First-principles data

CuIr (space group P4/mmm, No. 123) by MACE-MPA-0 (machine-learned potential) (remark: without LO-TO splitting) -> top optical phonon 209 cm⁻¹
Zr3N4 (space group I-43d) by DFT-PBEsol (remark: without LO-TO splitting) -> top optical phonon 763 cm⁻¹
NiRuSi4 (space group R-3m, No. 166) by MACE-MPA-0 (machine-learned potential) (remark: without LO-TO splitting) -> top optical phonon 343 cm⁻¹
InLiF4 (space group R-3m, No. 166) by DFT-PBE (remark: without LO-TO splitting) -> top optical phonon 472 cm⁻¹
SnO (space group Pmn2_1, No. 31), biaxially strained by -1% in the (010) plane by DFT (LDA) (remark: without LO-TO splitting) -> top optical phonon 471 cm⁻¹
GaSe, sheet, +1% uniaxial strain along a shortest lattice vector, other dimensions held by PET-MAD-S 1.6 (machine-learned potential) (remark: without LO-TO splitting) -> top optical phonon 298 cm⁻¹
rhombohedral MoS2, uniaxial [11-20] strain of +3.6% by GFN1-xTB (tight binding) (remark: doubtful: it relaxed to a cell whose proportions differ from the given one's by over 8%; without LO-TO splitting) -> top optical phonon 395 cm⁻¹ [experimental value: unstrained MoS2 (P63/mmc): highest zone-centre phonon = 470 cm⁻¹ (300 K, infrared reflectivity)]
WMoTe4 (space group Pmma), -0.5% uniaxial strain along [001] by rVV10 (remark: without LO-TO splitting) -> top optical phonon 266 cm⁻¹
AlGaP2 (space group R3m, No. 160) by DFT-PBE (remark: without LO-TO splitting) -> top optical phonon 426 cm⁻¹
wurtzite AlSb by DFT-r2SCAN (remark: without LO-TO splitting) -> top optical phonon 325 cm⁻¹ [experimental value: AlSb (F-43m): highest zone-centre phonon = 319 cm⁻¹ (infrared reststrahlen reflectivity)]
In2TeSe, 2D form, under an in-plane biaxial strain of -2% by DFT-PBE (remark: without LO-TO splitting) -> top optical phonon 210 cm⁻¹
Zn5S3SeTe (space group R3m, No. 160) by DFT-PBE (remark: without LO-TO splitting) -> top optical phonon 319 cm⁻¹